Computed values

[DFT (PBEsol)] SnCaS2 (Cmmm, orthorhombic): volume = 23.1 Å³ per atom
[DFT (PBE)] Mg2ZnO3 (C2/m), -3% biaxial strain in the (010) plane: volume = 9.4 Å³ per atom
[DFT (PBEsol)] NbFeBa2O6 (P4/mmm, tetragonal), biaxial ε∥ = -1.5%, (001) plane (remark: not the ground state): volume = 12.9 Å³ per atom
[DFT (PBEsol)] WC-type CrC, biaxial ε∥ = -2%, (0001) plane: volume = 7.8 Å³ per atom
[DFT (PBEsol)] Pr2O3 (P6/mmm, hexagonal): volume = 20.2 Å³ per atom [lab value: Pr2O3 (P321): volume = 15.40 Å³/atom (diffraction)]
[PET-OMat-S (machine-learned potential)] NaCrP2S7 (C2), +2.4% biaxial strain in the (001) plane: volume = 26.2 Å³ per atom
[PET-OMat-S (machine-learned potential)] CrAuTe2 (P-3m1, trigonal), biaxial ε∥ = +2%, (11-20) plane: volume = 24.1 Å³ per atom
[RPBE] Ni2SrAs2 (I4/mmm, tetragonal): volume = 19.4 Å³ per atom
[DFT (PBEsol)] Ga3AlSb2As2 (Cm): volume = 25.6 Å³ per atom
[DFT (PBE)] Al2GaPAs2 (P3m1, trigonal), biaxial ε∥ = +2.25%, (0001) plane: volume = 23.5 Å³ per atom
[DFT (PBEsol)] CoFeO2 (P2/m, monoclinic), biaxial ε∥ = -2.25%, (100) plane: volume = 8.8 Å³ per atom
[PBE+D3(BJ)] ScSbSeTe2 (R3m, rhombohedral): volume = 27.7 Å³ per atom
[PW91] β-PbO2 (P42/mnm, tetragonal), -1% strain applied along the [001] axis: volume = 15.3 Å³ per atom [lab value: unstrained PbO2 (P42/mnm): volume = 13.88 Å³/atom (diffraction)]
[r²SCAN+rVV10] h-BN (P63/mmc, hexagonal): volume = 8.8 Å³ per atom [lab value: volume = 9.04 Å³/atom (diffraction)]
[DFT-LDA] Cd5STe4 (R3m, rhombohedral): volume = 31.6 Å³ per atom
[DFT (PBE)] SnGe3S2Se2 (Imm2, orthorhombic), 0.5 GPa: volume = 23.4 Å³ per atom